{"compound": "SrNi₃Mn₄O₁₂", "space_group": "Im3̄, cubic", "method": "PBE+U", "lattice parameter a [Å]": 7.402}
{"compound": "Na₄TeO₅", "space_group": "P1̄, triclinic", "system": "-3.6% biaxial strain parallel to (100), zero out-of-plane strain", "method": "PBE", "avg. in-plane stress (+ = tension) [GPa]": -6.146}
{"compound": "TiSiC₂", "space_group": "R3m, rhombohedral", "system": "+2% uniaxial strain parallel to [0001]", "method": "PBE", "cell volume per atom [Å³/atom]": 12.0}
{"compound": "TiTaC₂", "space_group": "R3̄m, rhombohedral", "system": "applied [112̄0]–[0001] shear of +1.8%", "method": "LDA", "near-Fermi-level density of states (DOS, window half-width ≈ 0.2 eV) [states/eV per atom]": 0.295, "average Fermi velocity [10⁵ m/s]": 6.769}
{"compound": "ordered In₀.₇₅Ga₀.₂₅As₀.₅Sb₀.₅", "space_group": "P4̄m2, tetragonal", "system": "(001) in-plane biaxial strain of -0.75%", "method": "PBE", "εzz (z normal to the (001) plane) [%]": 0.745}
{"compound": "ordered Zr₀.₂₅Ti₀.₇₅O₂", "space_group": "Cm, monoclinic", "system": "+2.4% biaxial strain parallel to (100), zero out-of-plane strain", "method": "GFN1-xTB (tight binding)", "remark": "doubtful", "conduction-band effective mass [m_0]": 3.64}
{"compound": "sphalerite (zinc sulfide)", "method": "LDA", "cell volume per atom [Å³/atom]": 18.7, "lab value": "volume 19.09 Å³/atom (diffraction)"}
{"compound": "ZrHf2O6", "space_group": "C222", "method": "PBEsol", "ρ [g/cm^3]": 4.084, "average nearest-neighbor distance [Å]": 1.939, "lattice parameter a [Å]": 6.135, "unit-cell edge length b [Å]": 10.68, "lattice parameter c [Å]": 6.752, "average Zr-site bond length (4 nearest neighbors) [Å]": 1.956}